Calculated properties

According to r²SCAN, Ta3NbSi4C8 in P3m1 has a lattice parameter a of 3.212 Å and a lattice parameter c of 21.93 Å.
According to GGA-PBE, CaAl2Si2-type Cd2BaAs2(10-11) surface (slab thickness = 7.1 Å) has a surface energy σ of 0.3 J m⁻².
According to DFT-LDA, Ga substituting for Ge (next to 2 Ge and 2 Si) in Ge2Si4C in Cm (x_Ga = 25%) has a lattice parameter a of 12.25 Å, a lattice constant b of 3.505 Å, a lattice parameter c of 11.14 Å, a mean dopant–neighbour distance over the 4 closest atoms of 2.386 Å and a relative change in mean atomic volume of -0.667 %.
At the r²SCAN level, Mn12Si3Ge in Pm-3m (remark: doubtful) shows a ΔHf of -0.1 eV atom⁻¹.
At the PET-OMat-S+D3(BJ) (machine-learned potential) level, spinel Si3N4 shows a ΔHf of -1.2 eV atom⁻¹. In the lab, it shows a formation enthalpy of -776 kJ/mol, or -1.149 eV/atom (powder, oxide melt drop solution calorimetry).
According to HSE, S substituting for Te (next to 2 Hf and 1 Te) in a sheet of HfTe5 (x_S = 5%) (remark: doubtful: the k-points may have missed a band edge, or a crossing of bands) has an ionization potential of 4.4 eV.
According to LAK, Rh2S3 in R-3c has a calculated band gap of 0.9 eV. In the lab, Rh2S3 (orthorhombic, Pbcn) shows a band gap of 0.8 eV (thermal gap).
According to DFT-LDA, Sn3PbO4 in Amm2 has a ΔHf of -1.4 eV atom⁻¹.